Crystal; Space group; Case; Theory; Remark; Result; lab value
ordered CdS0.2Te0.8 (100); I-4m2; 4.5 Å thin film; HLE16; -; IP 6.74 eV; -
rutile germanium dioxide; P42/mnm; -; HSE06@PBE; -; calculated energy band gap 3.54 eV; band gap 4.68 eV (rutile)
ordered Cd0.25Hg0.25Zn0.5Te0.25Se0.75; Pm; -; Stillinger-Weber (force field); -; volume per atom 26.5 Å^3/atom; -
VRuGa (100); I4mm; 10.5 Å thin film; HSE06; -; vacuum work function 4.08 eV; -
Rh5Ge3; Pbam; -; r²SCAN; -; volume per atom 14.2 Å^3/atom; -
LiYCu2P2 (10-10); P-3m1; 10.2 Å thin film; r²SCAN; -; γ_surf 1.59 J/m^2; -
fergusonite LaNbO4; C2/c; Ru substituting for Nb, 25% Ru; r²SCAN; -; "lattice constant a 7.276 Å; cell parameter along the b axis 11.53 Å; cell parameter along the c axis 5.159 Å; doped-site bond distance d_avg, averaged over the 4 nearest neighbours 1.856 Å; relative variation of the volume per atom -1.286 %"; -
TiRu5Si4 (101); P4/mmm; 8.6 Å thin film; HSE06; -; vacuum work function 4.13 eV; -
Ti2VSi2; P4/mbm; As at the Si position (As_{Si}), on 1 of 12 sublattice sites; LAK; doubtful: it includes the strain energy of another functional's geometry; substitution energy E_sub -0.12 eV; -
SiSn; C2; (100) surface, 3.8 Å film, hydrogen-capped; GGA-PBEsol; -; CBM depth below vacuum 2.79 eV; -
In3AlN4; Amm2; neutral O interstitial, 32-atom cell, from the pure elements; TPSS; doubtful: it includes the strain energy of another functional's geometry; formation enthalpy -0.30 eV; -
Pd4Ag3Cu; C2/m; -; BEEF-vdW; -; average DOS within approximately ±0.4 eV of the Fermi level 0.552 states/eV per atom; -
titanium dioxide-II; -; -; r²SCAN; -; volume per atom 10.3 Å^3/atom; TiO2 (P42/mnm): volume 10.41 Å³/atom (diffraction)
AgAlSTe; Cc; -; DD-PBE0; -; calculated energy band gap 2.27 eV; -
W2PtPd3 (110); Pmm2; 6.8 Å thin film; EAM (force field); -; γ_surf 1.80 J/m^2; -
MgAg2Cu; I4/mmm; -; EAM (force field); -; "G_H 18.75 GPa; Young's modulus (Voigt–Reuss–Hill average) 52.93 GPa; stiffness matrix element C11 108.5 GPa; stiffness matrix element C12 104.2 GPa; stiffness matrix element C13 88.13 GPa; stiffness matrix element C33 117.0 GPa"; -
Ta3Mo2Rh (010); Cmmm; 13.4 Å thin film; r²SCAN; -; "mean nearest-neighbour (NN) spacing 2.712 Å; extent of the slab's atomic coordinates along the surface normal 11.10 Å; smallest interatomic separation 2.671 Å"; -
ordered W0.5Mo0.5SSe; -; Cl at the S position (ClS) (next to 2 Mo and 1 W) in a sheet, on 1 of 12 sublattice sites; r²SCAN; -; "lattice constant a 3.262 Å; cell parameter along the b axis 5.650 Å; height difference Δz between the highest and lowest atoms 3.294 Å; doped-site bond distance d_avg, averaged over the 3 nearest neighbours 2.512 Å; per-atom area change ΔA/A_0 0.757 %"; -
NaLaNiWO6; P21/m; Pb at the Na position (PbNa), on 1 of 4 sublattice sites; GGA-PBEsol; -; "total magnetic moment per cell 7 μB; largest local magnetic moment (spin contribution) 1.447 μB"; -
NiI3; R-3; ultrathin sheet, 2 monolayers; r2SCAN+rVV10; doubtful: the cells may differ in a second way, such as a distortion that only some of them made, so their differences needn't come from the stated change; average DOS within approximately ±0.2 eV of the Fermi level 0.755 states/eV per atom; -
BaPdCuGa (11-20); R3m; 4.4 Å thin film; MACE-MPA-0 (machine-learned potential); -; γ_surf 0.72 J/m^2; -
Pt7Cu; Fm-3m; Sn substituting for Cu, 12.5% Sn; r²SCAN; -; "lattice constant a 7.825 Å; doped-site bond distance d_avg, averaged over the 12 nearest neighbours 2.810 Å; relative variation of the volume per atom 0.739 %"; -
Zn3Ga2Si3N8; Cmm2; neutral antisite Zn on the Ga sublattice (ZnGa) (next to 2 N), 32-atom supercell; HSE06; doubtful; "calculated widest DOS gap near the Fermi level E_F 1.036 eV; total magnetic moment per cell 0.500 μB; largest local magnetic moment (spin contribution) 0.217 μB"; -
Hg2Zn2STe3; Cm; (010) surface, 4.3 Å film; HSE06; -; γ_surf 0.11 J/m^2; -
ordered In0.2Al0.8Sb (100); I-4m2; 6.6 Å thin film; HISS+SOC; -; calculated direct gap E_g,dir 1.010 eV; -
Ti6CuGa2; P-62m; (10-10) surface, 18.8 Å film; HSE06; -; average DOS within approximately ±0.2 eV of the Fermi level 0.725 states/eV per atom; -
Cu8TiPt2; Cm; -; GGA-PBEsol; -; "average DOS within approximately ±0.4 eV of the Fermi level 0.450 states/eV per atom; ΔE_mix vs. C2/m Cu8Ti3 and C2/m Cu8Pt3 -46.76 meV/atom"; -
Mg2NbIr; F-43m; -; PET-OMat-S (machine-learned potential); -; volume per atom 16.7 Å^3/atom; -
TiS2; P63mc; sheet, 1 layer; r²SCAN; -; CBM depth below vacuum 5.75 eV; -
V5Ru2Fe; I4/mmm; -; r²SCAN; -; volume per atom 12.7 Å^3/atom; -
La2PdNi3As4; P-4m2; neutral antisite As on the Ni sublattice (AsNi) (4-fold site), 30-atom supercell; r²SCAN; -; average DOS within approximately ±0.4 eV of the Fermi level 0.403 states/eV per atom; -
lanthanum tantalate (001); I41/a; 8.6 Å thin film; r²SCAN; -; γ_surf 0.84 J/m^2; -